Crystal; Space group; Case; Functional; Calculated E_gap [eV]; observed
ZrO2 (zirconia); P42/nmc; (100) surface, 3.6 Å thick; GLLB-SC; 6.5; bulk ZrO2 (tetragonal, P42/nmc): band gap 5.8 eV
Te5Se; C2; (100) surface, 17.5 Å thick; HSE06@PBE; 0.7; -
Hf2P2S; P-3m1; (10-11) surface, 6.2 Å thick; WC; 0.5; -
In2Ga2PSb2As; P1; -; r2SCAN meta-GGA; 0.2; -
MgCdZn2Te4; Pmm2; -; GLLB-SC; 2.1; -
InC; P63/mmc; -; WC; 0.0; -
Ce2NAs; R-3m; (11-20) surface, 5.6 Å thick; r2SCAN meta-GGA; 0.0; -
zinc-blende ZnO; -; (110) surface, 4.9 Å thick; PBE0@PBE; 3.9; bulk ZnO (zinc blende, F-43m): band gap 3.27 eV
Pt2Mo-type VNi2; Immm; -; rev-vdW-DF2; 0.0; -
tetragonal lithium metaborate; -; -; rSCAN; 8.0; LiBO2 (P21/c): optical gap 7.56 eV (vacuum-UV transmission cutoff)
PtNiGe2; Pmn21; -; r2SCAN meta-GGA; 0.0; -
antipolar orthorhombic hafnium oxide; -; (001) surface, 15.1 Å thick; HSE06@PBE; 5.1; bulk HfO2 (monoclinic, P21/c): band gap 5.7 eV
Ti2NbN3; I4/mmm; (110) surface, 8.6 Å thick; DFT-LDA; 0.0; -
Ni2AlAs; Pmn21; (100) surface, 10.6 Å thick; GGA-PBE; 0.0; -
half-Heusler yttrium platinum antimonide; -; -; HSEsol; 0.6; band gap 0.16 eV (high-temperature resistivity)
LaY3O4I4; I4mm; -; HSE06@PBE; 4.5; -